Simulation summary

According to HSE06, K2Pd3PtSe6 in P-3m1 has a calculated E_gap of 1.79 eV.
According to r2SCAN, NaCl-type NdO has an E_form of -2.94 eV atom⁻¹. Experiment gives it a formation enthalpy of -574.3 kJ/mol (rocksalt, powder, high temperature oxide melt solution calorimetry).
According to r2SCAN, Sr4LaBiTe4 in I4/m has a shear modulus G of 24 GPa and a tensile modulus of 58 GPa.
According to AMSET without the carriers' screening of phonons (r²SCAN's bands fitted to HSE06's, with spin-orbit coupling), BaLa2ZnS5 in I4/mcm has a fraction of electron scattering due to polar phonons in the pure crystal at 900 K of 99 %, an AMSET n-type PF_best/PF_worst at 900 K and the optimal doping for the best axis of 28.2, a maximum n-type power factor along the best axis at 900 K (AMSET) of 3.9 μW/(cm K²), an electrical conductivity at an electron concentration of 10¹⁹ cm⁻³ and 900 K (AMSET) of 8 S/cm and an AMSET-calculated mobility at 900 K for an electron concentration of 10¹⁹ cm⁻³ of 5 cm²/(V s).
At the r2SCAN level, L10 FeNi(101) in P4/mmm shows a surface energy per unit area of 2.34 J/m^2.
According to r2SCAN, BeB4 in Pnma has an E_form of 0.09 eV atom⁻¹. Experiment gives BeB4 (phase not stated) a formation enthalpy of -20.8 kcal/mol (298 K).
According to r2SCAN, RaNbO3(110) in Pm-3m has a work function φ of 3.30 eV.
According to a Pourbaix diagram (r²SCAN, with tabulated energies of ions and oxides), HfNb12O29 in I-4m2 (pH: 7) has a Pourbaix decomposition energy at pH 7 and 1.23 V of 0.27 eV atom⁻¹, a fraction of atoms, not counting oxygen and hydrogen, that pass into solution or the gas phase at pH 7 and a potential of 1.23 V of 0.00 % and a volume of O-bearing solid corrosion products normalized to the volume of material consumed (pH 7, 1.23 V) of 1.0.